## ordered Hf0.625Ti0.375C (space group P1), neutral C-site vacancy (V_C) (site 7 of 8), 48-atom cell
r2SCAN+SOC results
density of states N(E) averaged over approximately EF ± 0.4 eV: 0.168 states/eV per atom

## TiVN (space group P4/nmm), (100) surface, 6.0 Å film
PBEsol+DMFT results
maximum PM-phase persistent d-shell moment: 0.818 μB
maximum short-time (τ = 0) d-shell moment: 2.137 μB
quasiparticle mass enhancement: 1.575

## HfMn6Sn6 (space group P6/mmm)
r²SCAN results
density of states N(E) averaged over approximately EF ± 0.4 eV: 0.679 states/eV per atom
spin polarization P close to the Fermi level: -39.78 %
highest spin moment of any atom: 3.670 μB
experimental value: ordered moment 2.18 μB (for Mn, at 2 K, by neutron diffraction)

## ZrIrSn (space group P-62c), Au incorporated on the Ir sublattice (Au_Ir) (10-fold site), 1 in 12
PET-OMat-S (machine-learned potential) results
energy of substitution: 0.5 eV

## Ti4Co (space group I4/m), (100)-oriented surface, 14.0 Å film
HISS results
calculated energy gap: 0.0 eV

## LaRhNiGa2 (space group P4/nmm), (100) surface, 6.4 Å film
MACE-MPA-0 (machine-learned potential) results
surface energy γ: 1.1 J/m2

## V2MoCr (space group P4/mmm)
SevenNet-0 (machine-learned potential) results
enthalpy of formation: -0.1 eV per atom

## ordered Hg0.6Zn0.4Se (space group Cm), Ag incorporated on the Hg sublattice (Ag_Hg) (site 2 of 3), 1 in 9
MACE-MPA-0+D3(BJ) (machine-learned potential) results
energy of substitution: 0.4 eV

## MgNb2Ir2 (space group P4/mbm), Hf incorporated on the Nb sublattice (Hf_Nb), 1 in 12
r²SCAN results
density of states N(E) averaged over approximately EF ± 0.4 eV: 0.566 states/eV per atom

## Ca2AgIn (space group Fm-3m)
vdW-DF-cx results
density of states N(E) averaged over approximately EF ± 0.4 eV: 0.638 states/eV per atom

## Bi2O2Te (space group I4/mmm), Ta substituting for Bi, 1 in 10
PBEsol results
energy of substitution: -1.2 eV

## Pd4NiIn5 (space group P4/mmm), (110)-oriented surface, 6.8 Å film
r²SCAN results
mean nearest-neighbour distance: 2.739 Å
film thickness t from the outermost nuclear positions: 4.878 Å
shortest nearest-neighbor distance: 2.558 Å